At the r2SCAN level, Mg5Zn2Se7 (Immm) shows a m_e* of 0.40 mₑ.
At the PBEsol level, Mg_{In} (site 2 of 2) in In5GaN6 (P31m) (1 in 15) shows a computed HOMO-LUMO energy gap ΔE_HL of 0.000 eV.
According to PBEsol, the (100) surface of Nb3CN2 (C2/m) (14.1 Å film) has a surface energy σ of 3.09 J/m².
According to PET-MAD-S 1.6 (machine-learned potential), Mg2Cd2ZnHg3Te8 (Cm) has a polycrystalline shear wave velocity of 1.506 km s⁻¹ and a Debye temperature from elastic constants of 155.5 K.
According to PBEsol, the (11-20) surface of AlBN2 (R3m) (7.2 Å film) has an E_vac − E_VBM of 4.90 eV.
At the r2SCAN level, LaAu(010) surface (Cmcm) (17.0 Å film) shows a surface energy σ of 0.79 J/m².
At the PBE+D3(BJ) level, neutral Pb_{Sn} in PbSnO2 (P4/nmm) (32-atom cell) shows an average displacement of first-nearest-neighbor atoms away from the defect site of 0.084 angstrom and a maximum change in position of a host atom of 0.084 angstrom.
At the AM05 level, Fe_{W} (next to 6 S) in a sheet of W2MoS4Se2 (25% Fe) shows a net spin magnetic moment per cell of 2 μB and a largest atomic spin magnetic moment of 1.809 μB.
According to HSE06@PBE, CdAs (Pbca) (remark: doubtful: the step to a band edge, which was taken from another method's bands, may not hold here) has a computed band gap E_g of 0.61 eV.
In the lab, bulk Si (Ia-3) shows a band gap of 0.03 eV (far-infrared transmission). At the WC level, BC8 silicon(110) surface (9.3 Å film, hydrogen-capped) shows a computed band gap E_g of 0.57 eV.
At the PBEsol level, SnGe4Si (P1) shows a computed HOMO-LUMO energy gap ΔE_HL of 0.050 eV.
Experiment gives MgAg (Pm-3m) a volume of 17.64 Å³/atom (diffraction). According to LDA, MgAg (R-3m) has a volume of 17.1 Å^3/atom.